Cu2MgGeS2Se2 (C2) was studied in HSE12, where its calculated minimum direct band gap equals 2.079 eV.

PbSiC2 (Pmm2) (1.5 GPa) was studied in DFT-LDA, where its volume equals 14.4 Å³/atom.

Within RPA@r²SCAN, V5Ge (Cmmm) is found to have an E_form of -0.20 eV/atom.

Within GGA-PBEsol, AlIn3YN5 (R3m) is found to have a C13 of 86.96 GPa, a C33 of 268.3 GPa, a C44 of 12.61 GPa and a νH of 0.390.

B2 MnNi (Pm-3m) ([001] axis strained uniaxially by +1%) was studied in GGA-PBEsol, where its volume equals 11.8 Å³/atom. In the lab, unstrained MnNi (Pm-3m) shows a volume of 13.23 Å³/atom (diffraction).

AlCrAc2O6 (P4/mmm) was studied in GGA-PBEsol (remark: not the ground state), where its lowest ω_opt(Γ) (< 0 if imaginary) equals 73.19 cm⁻¹.

Within PET-MAD-S 1.6 (machine-learned potential), PtY2 (Pnma) (biaxially strained by +2% in the (100) plane) is found to have a strain energy Es of 6.505 meV/atom and a ⟨σ∥⟩ (tension positive) of 1.994 GPa.

Within HSE06 hybrid DFT, CaSiSeO6 (P312) is found to have a calculated minimum direct band gap of 5.646 eV.

C6H10ClNPbS2 (P-1) was studied in DD-PBE0, where its calculated bandgap energy equals 5.14 eV.

Within MACE-MPA-0 (machine-learned potential), TiAu3 (Pmmn) is found to have a lowest ω_opt(Γ) (< 0 if imaginary) of 59.01 cm⁻¹.

PtPd2Cu9 (I4/mmm) (I4/mmm order with 56% unlike pairs) was studied in GGA-PBEsol, where its calculated bandgap energy equals 0.00 eV.

B2AsP (P-4m2) was studied in DFT-LDA, where its hole effective mass mh* harmonically averaged over directions equals 0.266 m₀.

Within HSE06 hybrid DFT, Ag3TeS3F (R3m) is found to have a conduction-band effective mass of 0.47 m₀.

Heusler-type trimanganese silicide was studied in r2SCAN meta-GGA, where its bulk modulus B0 equals 151 GPa.

Pt4Co (R-3m) (FM configuration) was studied in PBEsol+SOC, where its calculated bandgap energy equals 0.00 eV.

L1₂-ordered AgPt3 ([110] axis strained uniaxially by +1%) was studied in HSEsol, where its calculated bandgap energy equals 0.00 eV.